Calculated properties

Calculations on Cu4FeTiO6 (space group P1) with r²SCAN+U yield a bulk modulus K of 145 GPa. Experiment gives MnSi (P213) a bulk modulus of 164 GPa. Calculations on B20 MnSi with DFT (PBEsol) yield a bulk modulus K of 215 GPa. Calculations on Mn3MgGeSe2 (space group P4/nmm) with DFT (r2SCAN) yield a bulk modulus K of 22 GPa. Calculations on Rb3AsTeS3 (space group Pnma) with DFT (r2SCAN) yield a bulk modulus K of 8 GPa. Calculations on FePdAu2 (space group P4/mmm) with DFT (r2SCAN) yield a bulk modulus K of 160 GPa. Calculations on ordered Ba0.2Ca0.8Te (space group I4/mmm) with r²SCAN+rVV10 yield a bulk modulus K of 39 GPa. Calculations on GaCuFe (space group Cmcm) with DFT (r2SCAN) yield a bulk modulus K of 141 GPa. With DFT (r2SCAN), we obtain for NbCr2GaC2 (space group P63/mmc) a bulk modulus K of 181 GPa.